compound & symmetry & case & theory & average volume per atom [A^3/atom] & observed \\
\hline
BaPbZr$_{2}$O$_{6}$ & Pmm2, orthorhombic & - & DFT-LDA & 14 & - \\
NiSi$_{3}$P$_{4}$ & I$\bar{4}$2m, tetragonal & 2 GPa & DFT (r2SCAN) & 17 & NiSi3P4 (I-42m) at ambient pressure: volume = 17.22 Å³/atom (diffraction) \\
Ta$_{3}$Nb$_{3}$C$_{2}$N$_{4}$ & Cm, monoclinic & 5 GPa & DFT (r2SCAN) & 11 & - \\
LaCuOTe & P4/nmm, tetragonal & - & DFT (PBEsol) & 20 & - \\
Cd2Zn3S3Se2 & R3m & +3% uniaxial strain along [0001] & MACE-MPA-0+D3(BJ) (machine-learned potential) & 23 & - \\
TaW2Mo3 & Pm & -0.75% uniaxial strain along [100] & DFT (PBEsol) & 16 & - \\
HfSnO$_{4}$ & Pnc2, orthorhombic & - & DFT (PBEsol) & 12 & - \\
MgC$_{2}$ & I4/mmm, tetragonal & - & DFT (PBEsol) & 12 & - \\